Computed values

Q: What does PET-OMat-S (machine-learned potential) give for Ga3Sc4N7 (space group C2/m, No. 12)?
A: The energy of formation is -1.1 eV/atom.

Q: What does GGA-PBEsol give for ZrTiGe2 (space group Amm2)?
A: The energy of formation is -0.6 eV/atom.

Q: What does LDA give for NiPd2AuSi4 (space group Pm, No. 6) (remark: doubtful: it includes the strain energy of another functional's geometry)?
A: The energy of formation is -0.4 eV/atom.

Task: estimate the GGA-PBE result for CoMnP (space group P-62m, No. 189).
Answer: energy of formation -0.6 eV/atom

Q: What does RPBE give for W2ZnMgO8 (space group P2, No. 3) (remark: doubtful: it includes the strain energy of another functional's geometry)?
A: The energy of formation is -2.0 eV/atom.

Task: estimate the PBE+U result for Sm2SbVO7 (space group Imma).
Answer: energy of formation -3.0 eV/atom

Task: estimate the TPSS result for TaHfC2 (space group R-3m) (remark: doubtful: it includes the strain energy of another functional's geometry).
Answer: energy of formation -1.0 eV/atom

Task: estimate the r²SCAN result for InScY2N4 (space group R3m, No. 160).
Answer: energy of formation -1.5 eV/atom

Q: What does BLYP+D3 give for Au2K2I3Cl3 (space group Fmm2, No. 42)?
A: The energy of formation is -1.1 eV/atom.

Task: estimate the PET-MAD-S 1.6 (machine-learned potential) result for Hf5CN4 (space group R-3m, No. 166).
Answer: energy of formation -1.8 eV/atom

Q: What does GGA-PBE give for ScInAl2N4 (space group P1) (P1 order with 67% unlike pairs)?
A: The energy of formation is -1.0 eV/atom.

Task: estimate the GGA-PBE result for SrBF4I (space group F-43m).
Answer: energy of formation -2.7 eV/atom

Q: What does LDA give for GaPtHf2 (space group Pmmm, No. 47) (remark: doubtful: it includes the strain energy of another functional's geometry)?
A: The energy of formation is -0.7 eV/atom.

Q: What does GGA-PBE give for GaY2P3 (space group P-6m2, No. 187) (remark: doubtful: it includes the strain energy of another functional's geometry)?
A: The energy of formation is -0.8 eV/atom.

Task: estimate the GGA-PBE result for Al2Sc4GaN7 (space group I4mm, No. 107).
Answer: energy of formation -1.4 eV/atom

Task: estimate the GGA-PBE result for AlGa2N2Sb (space group P3m1, No. 156).
Answer: energy of formation -0.5 eV/atom

Q: What does optB88-vdW give for Mg7S4Se3 (space group R3m)?
A: The energy of formation is -1.6 eV/atom.

Q: What does PET-OMat-S (machine-learned potential) give for PdPt3Ge4 (space group Pm)?
A: The energy of formation is -0.5 eV/atom.

Q: What does MACE-MPA-0 (machine-learned potential) give for Sn2ScKO6 (space group Amm2, No. 38)?
A: The energy of formation is -2.1 eV/atom.

Task: estimate the LDA result for Zn2SSe (space group P3m1).
Answer: energy of formation -0.8 eV/atom

Q: What does SevenNet-0 (machine-learned potential) give for platinum silicide (space group Fm-3m, No. 225)?
A: The energy of formation is -0.4 eV/atom.
Measurements on PtSi (Pnma) find a formation enthalpy of -120 kJ/mol, or -0.62 eV/atom (298.15 K).

Q: What does PET-OMat-S (machine-learned potential) give for Zn4CdAu2Co (space group R-3m, No. 166)?
A: The energy of formation is -0.1 eV/atom.

Task: estimate the GGA-PBE result for Rb4ZrSe4 (space group P-43m) (remark: doubtful: it includes the strain energy of another functional's geometry).
Answer: energy of formation -1.2 eV/atom

Task: estimate the PBE+D3(BJ) result for Sn3S2Se4 (space group C2/m).
Answer: energy of formation -0.4 eV/atom

Q: What does GGA-PBE give for NbSi4C5 (space group P3m1, No. 156)?
A: The energy of formation is -0.1 eV/atom.

Q: What does PET-OMat-S (machine-learned potential) give for B2NAs (space group R3m)?
A: The energy of formation is 0.1 eV/atom.

Q: What does PET-OMat-S (machine-learned potential) give for HfSiC2 (space group P3m1, No. 156)?
A: The energy of formation is -0.1 eV/atom.

Q: What does RPBE give for Co2PdRuGe4 (space group Pm, No. 6) (remark: doubtful: it includes the strain energy of another functional's geometry)?
A: The energy of formation is -0.1 eV/atom.

Q: What does GGA-PBEsol give for GaAl5P6 (space group P31m, No. 157) (remark: doubtful: it includes the strain energy of another functional's geometry)?
A: The energy of formation is -0.5 eV/atom.

Task: estimate the MACE-MPA-0+D3(BJ) (machine-learned potential) result for SnZrCa2O6 (space group R3m, No. 160).
Answer: energy of formation -2.9 eV/atom

Task: estimate the r²SCAN result for TiZrCaPbO6 (space group F-43m, No. 216) (remark: doubtful: it includes the strain energy of another functional's geometry).
Answer: energy of formation -3.0 eV/atom

Q: What does r²SCAN give for MoTi3Si3Ge (space group Pmm2, No. 25) (remark: doubtful: it includes the strain energy of another functional's geometry)?
A: The energy of formation is -0.4 eV/atom.